DFT results

At the a learned potential, on a structure that the potential relaxed and DFT didn't level, rhombohedral titanium vanadium osmium germanide TiV2Os5Ge2 (space group R-3m, rhombohedral) shows a volume of the MLFF-optimized structure without DFT optimization of 13.72 Å³/atom, a MLIP formation energy (MLIP-relaxed structure, no DFT relaxation) of -0.252 eV atom⁻¹ and an energy relative to competing phases from a machine-learning potential, on a geometry optimized with the potential but not with DFT of 45 meV atom⁻¹.
According to a learned potential, on a structure that the potential relaxed and DFT didn't, orthorhombic nickel aluminum silicide Ni3AlSi2 (space group Cmcm, orthorhombic) has a volume of the MLFF-optimized structure without DFT optimization of 11.21 Å³/atom, a MLIP formation energy (MLIP-relaxed structure, no DFT relaxation) of -0.455 eV atom⁻¹ and an energy relative to competing phases from a machine-learning potential, on a geometry optimized with the potential but not with DFT of 94 meV atom⁻¹.
At the a learned potential, on a structure that the potential relaxed and DFT didn't level, trigonal Rh-In-Sn compound Rh2InSn2 (space group P-3m1, trigonal) shows a volume of the MLFF-optimized structure without DFT optimization of 18.90 Å³/atom, a MLIP formation energy (MLIP-relaxed structure, no DFT relaxation) of -0.493 eV atom⁻¹ and an energy relative to competing phases from a machine-learning potential, on a geometry optimized with the potential but not with DFT of 8 meV atom⁻¹.
At the a learned potential, on a structure that the potential relaxed and DFT didn't level, PdGaCl5 (space group Pnna) shows a volume of the MLFF-optimized structure without DFT optimization of 25.85 Å³/atom, a MLIP formation energy (MLIP-relaxed structure, no DFT relaxation) of -0.993 eV atom⁻¹ and an energy relative to competing phases from a machine-learning potential, on a geometry optimized with the potential but not with DFT of 58 meV atom⁻¹.
According to a learned potential, on a structure that the potential relaxed and DFT didn't, MoGaAl4 (space group P6322) has a volume of the MLFF-optimized structure without DFT optimization of 15.28 Å³/atom, a MLIP formation energy (MLIP-relaxed structure, no DFT relaxation) of -0.195 eV atom⁻¹ and an energy relative to competing phases from a machine-learning potential, on a geometry optimized with the potential but not with DFT of 40 meV atom⁻¹.
According to a learned potential, on a structure that the potential relaxed and DFT didn't, tetragonal Tb-Ni-Tl compound Tb5Ni2Tl (space group I4/mcm, tetragonal) has a volume of the MLFF-optimized structure without DFT optimization of 24.19 Å³/atom, a MLIP formation energy (MLIP-relaxed structure, no DFT relaxation) of -0.394 eV atom⁻¹ and an energy relative to competing phases from a machine-learning potential, on a geometry optimized with the potential but not with DFT of -10 meV atom⁻¹.
In experiments on Li5AlO4 (Pmmn), the volume is 9.36 Å³/atom (diffraction). At the a learned potential, on a structure that the potential relaxed and DFT didn't level, tetragonal lithium aluminum oxide Li5AlO4 (space group P-42c, tetragonal) shows a volume of the MLFF-optimized structure without DFT optimization of 9.14 Å³/atom, a MLIP formation energy (MLIP-relaxed structure, no DFT relaxation) of -2.462 eV atom⁻¹ and an energy relative to competing phases from a machine-learning potential, on a geometry optimized with the potential but not with DFT of 56 meV atom⁻¹.
At the a learned potential, on a structure that the potential relaxed and DFT didn't level, hexagonal Sm-Sc-Ru-Pd compound Sm3Sc3RuPd2 (space group P-62m, hexagonal) shows a volume of the MLFF-optimized structure without DFT optimization of 22.79 Å³/atom, a MLIP formation energy (MLIP-relaxed structure, no DFT relaxation) of -0.547 eV atom⁻¹ and an energy relative to competing phases from a machine-learning potential, on a geometry optimized with the potential but not with DFT of 41 meV atom⁻¹.
According to a learned potential, on a structure that the potential relaxed and DFT didn't, tetragonal cesium copper tungsten telluride CsCuWTe4 (space group I-4, tetragonal) has a volume of the MLFF-optimized structure without DFT optimization of 33.27 Å³/atom, a MLIP formation energy (MLIP-relaxed structure, no DFT relaxation) of -0.331 eV atom⁻¹ and an energy relative to competing phases from a machine-learning potential, on a geometry optimized with the potential but not with DFT of 84 meV atom⁻¹.
At the a learned potential, on a structure that the potential relaxed and DFT didn't level, triclinic lead zinc fluoride Pb5Zn2F14 (space group P-1, triclinic) shows a volume of the MLFF-optimized structure without DFT optimization of 14.66 Å³/atom, a MLIP formation energy (MLIP-relaxed structure, no DFT relaxation) of -2.399 eV atom⁻¹ and an energy relative to competing phases from a machine-learning potential, on a geometry optimized with the potential but not with DFT of 30 meV atom⁻¹.
At the a learned potential, on a structure that the potential relaxed and DFT didn't level, TaMoC2 (space group R3) shows a volume of the MLFF-optimized structure without DFT optimization of 11.87 Å³/atom, a MLIP formation energy (MLIP-relaxed structure, no DFT relaxation) of -0.108 eV atom⁻¹ and an energy relative to competing phases from a machine-learning potential, on a geometry optimized with the potential but not with DFT of 345 meV atom⁻¹.
At the a learned potential, on a structure that the potential relaxed and DFT didn't level, CaMgNi (space group P-62m) shows a volume of the MLFF-optimized structure without DFT optimization of 21.15 Å³/atom, a MLIP formation energy (MLIP-relaxed structure, no DFT relaxation) of -0.094 eV atom⁻¹ and an energy relative to competing phases from a machine-learning potential, on a geometry optimized with the potential but not with DFT of 35 meV atom⁻¹.